First-principles data

Q: What does HSE06@PBE give for Te₂MoO₉ [Cmmm]?
A: The calculated bandgap is 1.48 eV.

Q: What does GGA-PBEsol give for ZrO2 [P42/nmc] (+2% biaxial strain in the (110) plane)?
A: The V/N is 11.4 Å³ per atom.
Measurements on unstrained ZrO2 (P42/nmc) find a volume of 11.16 Å³/atom (diffraction).

Q: What does PBE+D3(BJ) give for Al4SbAs3 [P-43m] (remark: doubtful: it includes the strain energy of another functional's geometry)?
A: The formation energy from the elements is -0.30 eV per atom.

Q: What does vdW-DF-cx give for Hf2Ti2VN5 [I4/mmm]?
A: The electronic density of states near the Fermi level (within about 0.2 eV) is 0.480 states/eV per atom.

Task: estimate the DFT-LDA result for Co4C2AsCl [P-6m2] (remark: doubtful: it includes the strain energy of another functional's geometry).
Answer: formation energy from the elements 0.05 eV per atom

Q: What does PBE+D3(BJ) give for tungsten(IV) sulfide (WS₂) [P6₃/mmc] (ε_biax = -1.2% in the (0001) plane) (remark: without LO-TO splitting)?
A: The maximum zone-center phonon frequency (no LO-TO splitting) is 443 1/cm.
Measurements on unstrained WS2 (P63/mmc) find a highest zone-centre phonon of 438.3 cm⁻¹ (powder, 300 K, infrared reflectance).

Task: estimate the GGA-PBE result for Mg4GeSiO8 [P3m1] (+1.6% uniaxial strain along [0001]).
Answer: calculated bandgap 3.81 eV

Q: What does GGA-PBEsol give for Cs₃CdBr₅ [I4/mcm]?
A: The formation energy from the elements is -1.64 eV per atom.

Q: What does GGA-PBEsol give for silver metaniobate (AgNbO₃) [Cmcm]?
A: The calculated bandgap is 0.84 eV.
As measured, AgNbO3 (perovskite) has a band gap of 2.8 eV.

Q: What does PBE+D3(BJ) give for InSbSeTe2 [R3m] (+1.5% uniaxial strain along [1-100])?
A: The E(ε) − E(0) is 1.094 meV atom⁻¹ and the stress along the uniaxial loading direction (positive for tension) is 0.806 GPa.

Task: estimate the GGA-PBEsol result for chromous fluoride (CrF₂) [P2₁/c] (ε_[100] = +1.5%, uniaxial).
Answer: highest spin moment of any atom 3.460 μ_B, E(ε) − E(0) 0.212 meV atom⁻¹ and stress along the uniaxial loading direction (positive for tension) 0.560 GPa
In the lab, unstrained CrF2 (P21/c) shows an ordered moment of 3.96 μB (for Cr, 4.2 K).

Task: estimate the PET-OMat-S (machine-learned potential) result for CdCrSeTe [R3m].
Answer: lowest optical phonon frequency at Γ (imaginary shown as negative) 31.47 1/cm

Q: What does WC give for cubic perovskite strontium hafnium oxide (remark: doubtful)?
A: The directional harmonic mean hole mass ⟨1/mh*⟩⁻¹ is 1.201 m0.

Q: What does RPBE give for In₂AlNSb₂ [P3m1] (at 2 GPa)?
A: The electronic density of states near the Fermi level (within about 0.2 eV) is 0.195 states/eV per atom.

Task: estimate the GGA-PBEsol result for NbW₄ [Fmmm] (ε_[010] = -2%, uniaxial).
Answer: electronic density of states near the Fermi level (within about 0.2 eV) 0.415 states/eV per atom, E(ε) − E(0) 7.319 meV atom⁻¹ and stress along the uniaxial loading direction (positive for tension) -7.173 GPa

Q: What does r²SCAN give for LaSn₂NbO₆ [P4/mmm]?
A: The mass density is 5.816 g/cm3, the mean nearest-neighbour (NN) spacing is 2.243 Å, the lattice parameter along the a axis is 4.343 Å, the lattice parameter c is 8.556 Å and the average Sn-site bond length (12 nearest neighbors) is 3.065 Å.

Q: What does r2SCAN+rVV10 give for In₂AsN [P4̄m2] (biaxially strained by -3% in the (001) plane, cell otherwise fixed)?
A: The E(ε) − E(0) is 25.70 meV atom⁻¹ and the avg. in-plane stress (+ = tension) is -6.730 GPa.

Q: What does r²SCAN give for zinc-blende CdS [F-43m]?
A: The polycrystalline Poisson's ratio ν (Hill average) is 0.373, the longitudinal wave velocity of the polycrystalline aggregate is 4.220 km s⁻¹, the transverse elastic wave velocity in the polycrystal is 1.900 km s⁻¹ and the Debye characteristic temperature from elastic data is 216.9 K.
Experiment gives CdS (P63mc) a Poisson's ratio of 0.364 (isotropic average of measured elastic constants) and a longitudinal speed of sound of 4.5 km/s (single crystal, 300 K, piezoelectrically active mode). Experiment gives CdS (hexagonal, point group 6mm, P63mc) a transverse speed of sound of 1800 m/s (single crystal, shear mode). Experiment gives CdS (wurtzite, P63mc) a Debye temperature of 219 K (0 K).

Q: What does r²SCAN give for GeSc₂Se₂Te₂ [I4̄m2] (ε_biax = -1.6% in the (001) plane) (remark: doubtful: the gap is so narrow that the bands may be crossed or inverted)?
A: The calculated bandgap is 0.12 eV.

Q: What does HSE give for pyrophanite (MnTiO3) [R-3] (-4.5% biaxial strain in the (0001) plane)?
A: The calculated bandgap is 2.67 eV.

Task: estimate the SevenNet-0 (machine-learned potential) result for hcp Ta [P63/mmc].
Answer: total energy with respect to the body-centered cubic phase 52.80 meV atom⁻¹

Task: estimate the r²SCAN result for Ba₂ScNbO₆ [Pmm2] (ε_biax = +1.2% in the (010) plane).
Answer: directional harmonic mean hole mass ⟨1/mh*⟩⁻¹ 1.719 m0, E(ε) − E(0) 3.030 meV atom⁻¹ and avg. in-plane stress (+ = tension) 3.099 GPa

Q: What does HSE06@PBE give for ZnZrI₆ [R3] (sheared by +1.5% between the [112̄0] and [11̄00] axes)?
A: The calculated minimum vertical band gap is 2.538 eV.

Task: estimate the r2SCAN+rVV10 result for Mo4S3Te5 [Cm].
Answer: V/N 22.7 Å³ per atom

Q: What does HSE03 give for In₅AlP₅As [P3m1]?
A: The calculated minimum vertical band gap is 1.153 eV.

Q: What does GGA-PBE give for ZnCdTe₂ [R3m]?
A: The calculated minimum vertical band gap is 0.630 eV.

Q: What does GGA-PBEsol give for BaSrZr2O6 [Pmm2]?
A: The V/N is 14.4 Å³ per atom.

Q: What does MACE-MPA-0 (machine-learned potential) give for Y₂InGaO₆ [R3]?
A: The formation energy from the elements is -2.71 eV per atom.

Task: estimate the PET-OMat-S (machine-learned potential) result for an ultrathin sheet of W₂Se₃Te (uniaxially strained in-plane by +3%, normal to a shortest lattice vector, remaining dimensions unchanged).
Answer: E(ε) − E(0) 8.998 meV atom⁻¹ and σ2D (uniaxial, tensile positive) 2.844 N/m

Q: What does HSE give for NbCrN₂ [P4/mmm] (ε_[100] = -1.5%, uniaxial)?
A: The highest spin moment of any atom is 2.964 μ_B.

Task: estimate the PBE+D3(BJ) result for SbScSe2Te [R3m].
Answer: formation energy from the elements -0.81 eV per atom

Q: What does r²SCAN give for GeSi₃O₈ [P3] (at 1.5 GPa)?
A: The V/N is 15.5 Å³ per atom.